Task: estimate the DFT (r2SCAN) result for AgB in P63/mmc, no. 194.
Answer: DOS within ~0.2 eV of E_F 0.215 states/eV per atom and mean Fermi speed 6.296 10⁵ m/s

Q: What does DFT (PBE) give for AlCu in R-3m, no. 166 (-3% biaxial strain in the (0001) plane)?
A: The DOS within ~0.2 eV of E_F is 0.323 states/eV per atom and the mean Fermi speed is 8.347 10⁵ m/s.

Q: What does DFT (PBE) give for rocksalt aluminium phosphide in Fm-3m, no. 225?
A: The DOS within ~0.2 eV of E_F is 0.340 states/eV per atom and the mean Fermi speed is 6.497 10⁵ m/s.

Q: What does DFT (PBEsol) give for Ag3Cu3Sn2 in Pm?
A: The DOS within ~0.2 eV of E_F is 0.283 states/eV per atom.

Q: What does r2SCAN+rVV10 give for NaYBiI in P4/mmm, no. 123 (remark: doubtful)?
A: The DOS within ~0.2 eV of E_F is 0.026 states/eV per atom.

Q: What does AM05 give for Ni3Sb in Pmmn?
A: The DOS within ~0.2 eV of E_F is 0.722 states/eV per atom.

Q: What does WC give for Co in Fm-3m (+1.5% uniaxial strain along [111])?
A: The DOS within ~0.2 eV of E_F is 1.127 states/eV per atom, the mean Fermi speed is 3.847 10⁵ m/s, the degree of spin polarisation around E_F is -73.57 %, the largest local magnetic moment (spin contribution) is 1.736 μB, the strain-induced change in total energy is 2.714 meV/atom and the uniaxial stress (+ tensile, − compressive) is 5.989 GPa.
As measured, Co (cubic close-packed (fcc), nanocrystalline, Fm-3m) has an ordered moment of 1.8 μB (film, 21.6 nm, for Co, 300 K, SQUID magnetometry).

Task: estimate the DFT (PBE) result for CeRh2P2 in P4/nmm, no. 129.
Answer: DOS within ~0.2 eV of E_F 0.851 states/eV per atom

Task: estimate the optB86b-vdW result for Ti3Co3PbSi2 in P-62m, no. 189.
Answer: DOS within ~0.2 eV of E_F 0.773 states/eV per atom

Task: estimate the WC result for Ti2CSi in Pmmn, no. 59 (at 3 GPa).
Answer: DOS within ~0.2 eV of E_F 0.374 states/eV per atom

Q: What does DFT (PBE) give for NiAs-type titanium arsenide (+1.6% biaxial strain in the (0001) plane)?
A: The DOS within ~0.2 eV of E_F is 0.823 states/eV per atom, the mean Fermi speed is 2.822 10⁵ m/s, the strain-induced change in total energy is 4.016 meV/atom and the mean in-plane stress (negative in compression) is 2.143 GPa.

Task: estimate the DFT (LDA) result for B1 scandium mononitride.
Answer: DOS within ~0.2 eV of E_F 0.034 states/eV per atom, arithmetic mean of the Voigt and Reuss shear moduli 178.0 GPa, VRH Young's modulus 424.4 GPa, elastic stiffness coefficient c11 469.5 GPa, elastic stiffness coefficient c12 110.1 GPa and elastic stiffness coefficient c44 176.8 GPa